Simulation summary

Ru [#63] / DFT (PBE) / average DOS within approximately ±0.4 eV of the Fermi level: 0.799 states/eV per atom
CaMgCr4O8 [F-43m] / DFT (PBEsol) (remark: not the ground state) / ρ: 4.334 g/cm^3 / average distance from each atom to its closest neighbor: 1.997 Å / unit-cell edge length a: 8.497 Å / average distance from Mg to its 4 nearest neighbors: 2.019 Å / average distance from Ca to its 4 nearest neighbors: 2.129 Å
YInScAlO6 [#146] / DFT (PBEsol) / atomic volume: 11.4 A^3/atom
Y2ScInN4 [#8], Ba_{Y} center (site 2 of 2), 12.5% Ba-doped / DFT (PBEsol) (remark: doubtful: the moment doesn't fit the electron count, so bands are partly filled on this k-mesh) / M_tot per cell: 0.860 μ_B / largest local magnetic moment (spin contribution): 0.139 μ_B
PdSeS(001) slab [#14], t_film = 8.7 Å / DFT (PBEsol) / average distance from each atom to its closest neighbor: 2.273 Å / film thickness (nucleus to nucleus): 7.736 Å / minimum nearest-neighbour distance: 2.049 Å
ordered Ta0.5Nb0.5C(11-20) slab [#187], t_film = 4.5 Å / DFT (PBEsol) / surface formation energy: 2.84 J/m²
antifluorite Na2Se [Fm-3m] / DFT (PBE) / theoretical maximum bandgap in the neighbourhood of the Fermi energy: 2.018 eV / theoretical energy gap between occupied and unoccupied states: 2.018 eV
NaNO2 [Imm2], (110) surface, 5.9 Å film / DFT (PBEsol) / CBM depth below vacuum: 2.98 eV
GaTe [#160], nanosheet, layer count 1 / r2SCAN+D3(BJ) / ionisation energy: 5.57 eV [measured: GaTe (C2/m): ionisation energy 4.95 eV]
InGaSSe [R3m], sheet, 2 layers / r2SCAN+D3(BJ) (remark: doubtful) / CBM depth below vacuum: 4.83 eV
NaLiSbNbO6 [#146], Mo_{Sb} center, 1 out of 4 / DFT (PBEsol) (remark: doubtful: it includes the strain energy of another functional's geometry) / energy of substitution: -1.50 eV
ordered Zr0.5Ti0.5N(10-10) slab [#166], t_film = 5.4 Å / DFT (PBE) / average DOS within approximately ±0.2 eV of the Fermi level: 0.557 states/eV per atom
HfTh3Pd12 [#164] / MACE-MPA-0 (machine-learned potential) / polycrystalline shear wave velocity: 2.209 km/s / Debye temperature derived from elastic moduli: 281.0 K
ordered Cd0.5Zn0.5Te [#160], neutral Cd_{Te} center (next to 3 Cd and 1 Zn), 28-atom supercell, referenced to the pure elements / PBEsol+D3(BJ) (remark: doubtful: it includes the strain energy of another functional's geometry) / formation energy E_f: 3.50 eV
BaNiF4 [Cmc21] / DFT (PBE) / atomic volume: 15.4 A^3/atom [measured: volume 14.59 Å³/atom (296 K, diffraction)]
Mg2CdC3N6 [#12] / DFT-LDA (remark: doubtful: it includes the strain energy of another functional's geometry) / ΔH_mix relative to MgCN2 (R-3m) and CdCN2 (R-3m): 2.842 meV per atom